First-principles data

We ran PBE+D3(BJ) on MoReS2Se2 (Cm) and found that its mean atomic volume is 18.3 Å^3/atom.
When CaCuP (P6₃/mmc, No. 194) is calculated with DFT (PBEsol), the E_f is -0.90 eV per atom.
We ran PBE+D3(BJ) on ordered GaTe₀.₅Se₀.₅ (P6̄m2, No. 187) (remark: without LO-TO splitting) and found that its highest phonon wavenumber at q = 0 (without LO–TO splitting) is 292 cm^-1.
When ordered In₀.₅Ga₀.₂₅Al₀.₂₅N (P3m1, No. 156) (P3m1 order with 40% unlike pairs) is calculated with DFT (PBEsol), the ΔE relative to the P3m1 ordered structure (20% unlike pairs) is 0.663 meV per atom.
When TiSiO4 (C2/m) (+1.5% uniaxial strain along [010]) is calculated with r2SCAN meta-GGA, the a-axis lattice constant is 9.521 Å, the length of lattice vector b is 3.756 Å, the unit-cell parameter c is 7.261 Å, the mass per unit volume is 3.853 g/cm³, the mean NN distance is 1.809 Å and the shortest Ti–neighbor distance in the first coordination shell is 1.902 Å.
We ran r2SCAN meta-GGA on CsSnClI2 (P4/mmm) (at 1 GPa) and found that its calculated Eg is 0.36 eV.
When ordered ZnS₀.₇₅Se₀.₂₅ (P3m1, No. 156) (at 3 GPa) is calculated with DFT (PBEsol), the mean atomic volume is 19.3 Å^3/atom.
We ran DFT (PBEsol) on NiZr₂ (I4/mcm, No. 140) (at 2 GPa) and found that its calculated Eg is 0.00 eV. Experimentally, NiZr2 (I4/mcm) at ambient pressure has a band gap of 0 eV (a metal, no gap).
We ran DFT-LDA on CuNd₂O₄ (I4/mmm, No. 139) and found that its density of states N(E) averaged over approximately EF ± 0.2 eV is 2.676 states/eV per atom, its spin polarisation near the Fermi level is 97.27 % and its max. atomic spin moment ms is 2.704 μ_B. Measurements on it find an ordered moment of 1.3 μB (for Nd, roughly, at 0.4 K, by neutron scattering, on a single crystal).
When Pb₃S₂Se (P3̄m1, No. 164) (-1.6% biaxial strain in the (0001) plane) is calculated with PET-MAD-S 1.6 (machine-learned potential), the strain energy Es is 3.022 meV per atom and the average of the two in-plane principal stresses (tension taken as positive) is -1.097 GPa.
We ran optB88-vdW on Li2GeS3 (Cc) and found that its E_f is -1.07 eV per atom.
When a sheet of VSe2 (on the lattice of MoSe2) is calculated with DFT (PBEsol), the work function is 5.47 eV.
When GeO₄Ti (Cmmm, No. 65) is calculated with GW (G0W0 from PBE), the calculated Eg is 2.74 eV.
When S₃SnTaTe (P3m1, No. 156) is calculated with optB88-vdW, the E_f is -0.49 eV per atom.
We ran r2SCAN meta-GGA on AlCoN₂Ti₄ (P6̄m2, No. 187) (-3% uniaxial strain along [0001]) and found that its density of states N(E) averaged over approximately EF ± 0.2 eV is 0.682 states/eV per atom, its strain energy Es is 10.42 meV per atom and its applied uniaxial stress (σ > 0 for tension) is -8.853 GPa.
We ran HSE06@PBE on ordered In₀.₅Al₀.₅N (Cm, No. 8) (+2.4% biaxial strain in the (100) plane, other dimensions held) and found that its calculated smallest direct gap is 1.988 eV. Experimentally, In0.5Al0.5N (alloy, wurtzite, P63mc) has an optical gap of 2.56 eV (film, sputtered on sapphire, degenerate n-type 10^20-10^21 cm-3, Burstein-Moss shifted).
When InGa3Al2N6 (Cm) (+3% biaxial strain in the (010) plane, other dimensions held) is calculated with DFT (PBEsol), the strain energy Es is 26.54 meV per atom and the average of the two in-plane principal stresses (tension taken as positive) is 11.62 GPa.
We ran TASK on CdP₂ (P2₁/c, No. 14) and found that its average electron effective mass is 0.30 m_e.
When Ni₂Pt (Immm, No. 71) (on the lattice of Ru2Pt) is calculated with DFT (PBE), the net magnetic moment μ is 0.62 μ_B/atom.
When a sheet of GeSe (+1.5% uniaxial strain along a shortest lattice vector) is calculated with HSE06@PBE, the valence band maximum below the vacuum level is 4.51 eV.
We ran DFT (PBE) on BiCuOSe (P4/nmm, No. 129) (-0.8% uniaxial strain along [100]) and found that its mean atomic volume is 17.6 Å^3/atom.
We ran DFT (PBE) on Li4Au2GaPb (R3m) and found that its a-axis lattice constant is 4.549 Å, its unit-cell parameter c is 22.84 Å, its mass per unit volume is 8.502 g/cm³, its mean NN distance is 2.695 Å, its shortest Ga–neighbor distance in the first coordination shell is 2.613 Å and its distance from gallium to the furthest atom in its first coordination sphere is 2.783 Å.
When ZrTaSiGe (Pmm2) is calculated with DFT (PBE), the density of states N(E) averaged over approximately EF ± 0.2 eV is 0.429 states/eV per atom.
When ordered AlSe₀.₇₅S₀.₂₅ (P3m1, No. 156) is calculated with HSE06@PBE, the calculated Eg is 1.86 eV.